We ran DFT (PBEsol) on SiSn (space group P6₃/mmc) and found that its B0 is 62 GPa.
When SrCeO3 (orthorhombic perovskite (Pbnm), Pnma) is measured, the bulk modulus is 110.1 GPa (powder, equation of state). We ran PBEsol+U on SrCeO₃ (space group P3m1) and found that its B0 is 113 GPa.
When CaCdAsI (space group Pmm2) is calculated with PET-MAD-S 1.6 (machine-learned potential), the B0 is 23 GPa.
We ran DFT (PBE) on InFeO₃ (space group Pm-3m) and found that its B0 is 166 GPa.
When CsCl-type HfOs is calculated with MACE-MPA-0 (machine-learned potential), the B0 is 236 GPa.
We ran PET-MAD-S 1.6 (machine-learned potential) on NaLiClBr (space group R3m) and found that its B0 is 28 GPa.
When Ga₅Al₃Se₈ (space group P3m1) is calculated with PET-OMat-S+D3(BJ) (machine-learned potential), the B0 is 30 GPa.
When YSc2N3 (space group P21/m) is calculated with DFT (PBEsol), the B0 is 193 GPa.
When SrGa₃ (space group Pm-3m) is calculated with PBE+D3(BJ), the B0 is 40 GPa.
When ScTiN₂ (space group P4/mmm) is calculated with r2SCAN meta-GGA, the B0 is 251 GPa.
We ran DFT-LDA on ScBi (space group Fm-3m) and found that its B0 is 70 GPa.
We ran SevenNet-l3i5+D3(BJ) (machine-learned potential) on W₃MoSe₆Te₂ (space group Pm) and found that its B0 is 51 GPa.
When CuPt-ordered GaAlAs2 (space group R3m) is calculated with DFT-LDA, the B0 is 74 GPa.
In the lab, Pt (Fm-3m) shows a bulk modulus of 278 GPa. We ran DFT (PBE) on fcc Pt and found that its B0 is 250 GPa.
When GaB3P4 (space group P-43m) is calculated with AM05, the B0 is 138 GPa.
We ran SevenNet-0 (machine-learned potential) on Y₃NbO₇ (space group Cmmm) and found that its B0 is 150 GPa.
When MgZnSi₂O₆ (space group R3) is calculated with SevenNet-l3i5 (machine-learned potential), the B0 is 186 GPa.
In experiments on W (Im-3m), the bulk modulus is 323 GPa (bcc). When W (space group Im-3m) is calculated with DFT (PBE), the B0 is 305 GPa.
When ScCdInO₄ (space group Imma) is calculated with MACE-MPA-0 (machine-learned potential), the B0 is 129 GPa.
When CaSrZr₂O₆ (space group Cmmm) is calculated with rigid-ion Morse (force field), the B0 is 170 GPa.
We ran DFT (PBEsol) on RuNiAl₂ (space group Fm-3m) and found that its B0 is 196 GPa.
We ran PET-MAD-S 1.6 (machine-learned potential) on TiNbCN (space group P3m1) and found that its B0 is 251 GPa.
Experimentally, InP (F-43m) has a bulk modulus of 71.1 GPa. When WZ InP is calculated with Vashishta (force field), the B0 is 68 GPa.
We ran SevenNet-l3i5 (machine-learned potential) on ScGa₂Al₂N₅ (space group R3m) and found that its B0 is 173 GPa.
In experiments on unstrained BaCl2 (Pnma), the bulk modulus is 47.2 GPa. We ran DFT (PBE) on BaCl₂ (space group Fm-3m) (on the lattice of SrCl2) and found that its B0 is 54 GPa.
When BeCl2 (space group P-3m1) is calculated with PET-OMAD-S+D3(BJ) (machine-learned potential), the B0 is 34 GPa.
We ran PET-OMat-S (machine-learned potential) on FePtNi₂ (space group Pmma) and found that its B0 is 172 GPa.
When Ni₄GeSn (space group P-6m2) is calculated with SevenNet-l3i5 (machine-learned potential), the B0 is 158 GPa.
Experimentally, AlSb (F-43m) has a bulk modulus of 58 GPa (zincblende). When B3 AlSb is calculated with DFT (PBE), the B0 is 49 GPa.
We ran PET-OMAD-S (machine-learned potential) on Ti2NbMoSi4 (space group Pmm2) and found that its B0 is 161 GPa.
When InGa₂AlO₆ (space group R3) is calculated with SevenNet-l3i5 (machine-learned potential), the B0 is 187 GPa.
We ran PET-OMAD-S (machine-learned potential) on WSeO₆ (space group P4mm) and found that its B0 is 102 GPa.